| Formula | Symmetry | Method | Result | measured |
|---|---|---|---|---|
| YCeCSe | No. 160 | DFT-PBE | mass density 6.34 g cm⁻³; formation energy with respect to competing phases -15 meV per atom; cohesive energy 5.86 eV atom⁻¹; density of states at the Fermi energy 0.74 per eV per atom | - |
| Be₂Os₂U | No. 139 | DFT-r2SCAN | mass density 13.98 g cm⁻³; formation energy with respect to competing phases 304 meV per atom; cohesive energy 5.84 eV atom⁻¹; density of states at the Fermi energy 0.53 per eV per atom | - |
| PbRh₃CsS₂ | No. 166 | DFT-r2SCAN | formation energy per atom -0.46 eV atom⁻¹ | - |
| AlFe₆Si | No. 123 | DFT-PBE | mass density 7.11 g cm⁻³; formation energy with respect to competing phases 1 meV per atom; cohesive energy 4.94 eV atom⁻¹; density of states at the Fermi energy 0.71 per eV per atom | - |
| NiHfP | No. 194 | DFT-r2SCAN | atomic volume 14.3 A^3/atom | - |
| MoKCs₂F₆ | No. 225 | r²SCAN+U | mass density 4.36 g cm⁻³; formation energy with respect to competing phases -73 meV per atom | density 4.32 g/cm³ (elpasolite, powder) |
| vanadium dioxyfluoride | No. 6 | r²SCAN+U | mass density 3.52 g cm⁻³; formation energy with respect to competing phases 39 meV per atom | - |
| CsCr(SeO4)2 | P-3 | DFT-r2SCAN | magnetic moment per atom 0.00 Bohr magnetons per atom | - |
| Sn₃Sc₄Li | No. 162 | DFT-PBE | formation energy per atom -0.59 eV atom⁻¹ | - |
| KOH·2H₂O | No. 99 | r²SCAN+rVV10, from the elastic constants | longitudinal sound velocity vl (polycrystalline average) 4.89 km/s; polycrystalline shear wave velocity vs 2.73 km/s; Debye temperature θD calculated from elastic constants 425 K | - |
| Na₂GeSe₃ | No. 9 | r²SCAN+rVV10 | bulk modulus B 21 GPa | - |
| W₃NbO₈ | No. 1 | DFT-r2SCAN | mass density 9.49 g cm⁻³; cohesive energy 6.67 eV atom⁻¹; density of states at the Fermi energy 0.247 per eV per atom | - |
| cesium metavanadate | No. 74 | DFT-r2SCAN | atomic volume 20.4 A^3/atom | CsVO3 (Pbcm): volume 19.11 Å³/atom (diffraction) |
| Y₄Ca₃Sr₂O₁₁ | No. 12 | DFT-PBE | formation energy per atom -3.20 eV atom⁻¹ | - |
| Mn₄TmGe₂ | No. 136 | DFT-r2SCAN | atomic volume 16.6 A^3/atom | - |
| Mn₂Na₃Cl₈ | No. 15 | r²SCAN+U | formation energy per atom -1.69 eV atom⁻¹ | - |
| thallium(I) oxide | No. 166 | DFT-HSE06 | calculated VBM–CBM gap 0.91 eV | - |
| AgBa2NbO6 | I4/m | r²SCAN+rVV10 | atomic volume 14.3 A^3/atom | - |
| SnAlCuSe₄ | No. 82 | HSEsol | atomic volume 24.1 A^3/atom | - |
| Ni₄CuO₅ | No. 12 | r²SCAN+rVV10 | formation energy per atom -1.11 eV atom⁻¹ | - |
| Mn6AlB2 | I4/mcm | DFT-r2SCAN | atomic volume 11.0 A^3/atom | - |
| NaAlC₂O₆ | No. 167 | DFT-r2SCAN | bulk modulus B 80 GPa | - |
| MnBe5P4 | I-4 | r²SCAN+rVV10 | formation energy per atom -0.32 eV atom⁻¹ | - |
| Hf3TaC4 | Pm-3m | DFT-PBE | formation energy per atom -0.85 eV atom⁻¹ | - |